Computed values

SiGe7 in No. 115, under uniaxial strain of -3% in the [110] direction by Tersoff (force field) (remark: without LO-TO splitting) → maximum zone-center phonon frequency (no LO-TO splitting) 435 cm^-1
L12 Fe3Pt, biaxially strained by +3% in the (111) plane, cell otherwise fixed by DFT (r2SCAN) → total magnetic moment per atom 2.38 μB per atom; vs measured: unstrained Fe3Pt (Cu3Au (L1_2) type, ordered, Pm-3m): saturation moment per atom = 2.2 μB (extrapolated to 0 K, magnetization)
Zr4GaSi in No. 97 by hybrid DFT (HSE06) (remark: without LO-TO splitting) → maximum zone-center phonon frequency (no LO-TO splitting) 306 cm^-1
Co5As in Cmmm by rMS-RPBEl → near-Fermi-level density of states (DOS, window half-width ≈ 0.2 eV) 0.794 states/eV per atom, spin polarization near EF -46.83 %, maximum site-projected spin moment 1.566 μB
In4BiSb2Se in No. 121 by DFT (LDA) → near-Fermi-level density of states (DOS, window half-width ≈ 0.2 eV) 0.259 states/eV per atom
HfNb2Se6 in No. 162 by HSE06+D3(BJ) → average volume per atom 20.9 Å³ per atom
orthorhombic stannous sulfide in No. 62, under uniaxial strain of -2.25% in the [010] direction by hybrid DFT (HSE06) → calculated Eg^dir 1.678 eV, strain energy Es 1.908 meV/atom, σ_uniaxial (tensile > 0) -1.066 GPa; vs measured: unstrained SnS (alpha-SnS, orthorhombic Pnma): smallest direct gap = 1.3 eV (single crystal, 300 K, spectroscopic ellipsometry)
RuAl2 in No. 70, under biaxial strain of -1% in the (100) plane by rMGGAC → calculated band gap 0.57 eV; vs measured: unstrained RuAl2 (Fddd): band gap = 0.3 eV (polycrystal, 95% dense, Arrhenius fit of resistivity above 500 K)